Calculated properties

crystal & space group & case & method & remark & result & experiment \\
\hline
La3BiO4I4 & P4mm & - & HSE06 & - & computed band gap 3.5 eV & - \\
orthorhombic YZrSi2 & Pmmn & - & r2SCAN & - & density 5.01 g/cm³; energy above competing phases 60 meV/atom; cohesive energy 5.67 eV/atom; states at Fermi level 0.47 per eV per atom & - \\
Cr3Si-type Nb3Al(211) surface & - & - & PBE & - & surface energy 2.0 J/m2 & - \\
γ′-TaCo3 & - & - & PBE & - & volume 12 Å³/atom & volume 12.36 Å³/atom (diffraction) \\
triclinic Cs2BiF5 & P-1 & - & r2SCAN & - & density 5.41 g/cm³; energy above competing phases -3 meV/atom; cohesive energy 3.82 eV/atom & - \\
trigonal V6Au6Al2C3 & P-3m1 & - & r2SCAN & - & net magnetic moment 0.0 μB/atom & - \\
LiIn2S3I & Cm & - & HSE06 & - & computed band gap 2.3 eV & - \\
rhombohedral NaYO2 & R-3m & - & r2SCAN & - & computed band gap 5.2 eV & - \\
monoclinic Na3Tb3ThCl16 & C2 & - & r2SCAN & - & density 3.91 g/cm³; energy above competing phases 31 meV/atom & - \\
Al2Ti5N3 & R-3m & interstitial He & r2SCAN & - & binding energy of one added He atom -3.36 eV; volume that one added He atom takes up 4.6 Å³; change of the cell's net moment with one He atom added 0.00 μB & - \\
tetragonal Cr2B(101) surface & I4/mcm & nonmagnetic calculation & PBE & - & surface energy 3.5 J/m2 & - \\
orthorhombic Sm2Bi4O9 & P2_12_12 & nonmagnetic calculation & r2SCAN & - & density 8.17 g/cm³ & - \\
α-CdUO4 & - & - & HSE06 & - & computed band gap 3.5 eV & - \\
rhombohedral LiAc2TaO6 & R-3 & - & r2SCAN & - & net magnetic moment 0.0 μB/atom & - \\
orthorhombic YAlSi & Cmcm & - & r2SCAN & - & formation energy -0.7 eV/atom & - \\
rhombohedral KH3F4(01-12) surface & R-3c & same facet, different termination & r2SCAN+rVV10 & may be polar & surface energy 1.4 J/m2 & - \\